Compound & Symmetry & System & expt. & Method & Remark & Result \\
\hline
InAlP$_2$ & P3m1, no. 156 & - & In0.5Al0.5P (zincblende random alloy, F-43m): smallest direct gap 2.6 eV (film, low-temperature optical absorption) & rSCAN & - & computed band gap 1.92 eV \\
HfTaSe$_4$ & P2/m, no. 10 & atomically thin sheet, layer number N = 1 & - & PBE+D3(BJ) & - & cleavage energy 0.53 J/m2 \\
MnCrAl$_2$O$_4$Cl$_4$ & Fmm2, no. 42 & - & - & rVV10 & doubtful: the gap is so narrow that the bands may be inverted & hole mass (harmonic mean over directions) 1.829 m_e \\
Sc$_2$Al$_2$SiO$_8$ & Cm, no. 8 & - & - & SevenNet-0 (machine-learned potential) & - & highest zone-centre vibration of the computed cell 861.6 cm⁻¹ \\
face-centered cubic Au & - & - & band gap 0 eV (a metal, no gap) & revPBE+D3(BJ) & - & computed band gap 0.00 eV \\
L12 Pd$_3$Fe(111) slab & - & 4.4-Å-thick slab & - & MACE-MPA-0 (machine-learned potential) & - & surface energy 1.38 J/m2 \\
HgIn$_2$ & - & (100) slab, ca. 9 Å thick & - & DFT (PBEsol) & - & work function 4.06 eV \\
MgZnO$_2$ & - & (001) slab, approximately 9 Å thick, {100} in cubic notation, with tin replacing the outermost zinc & - & PBEsol+D3(BJ) & - & electron affinity 2.77 eV \\
In$_2$O$_3$ & C2/m, no. 12 & - & In2O3 (R-3c): volume 12.61 Å³/atom (diffraction) & DFT (PBEsol) & - & volume 13.2 Å³/atom \\
WSSe & P-3m1 & sheet, 2 layers & - & PW91 & - & electron affinity 4.14 eV \\
Mo4GaS8 & F-43m & (001) surface, 9.7 Å film & - & DFT (PBEsol) & - & mean distance to the nearest neighbour 2.305 Å; distance between the film's outermost nuclei 7.498 Å; shortest distance between two atoms 2.265 Å \\
CrF$_3$ & R$\bar{3}$c, no. 167 & substitutional Ti impurity at the Cr site, 1/8 substitution & - & DFT (PBEsol) & - & substitution energy -3.10 eV \\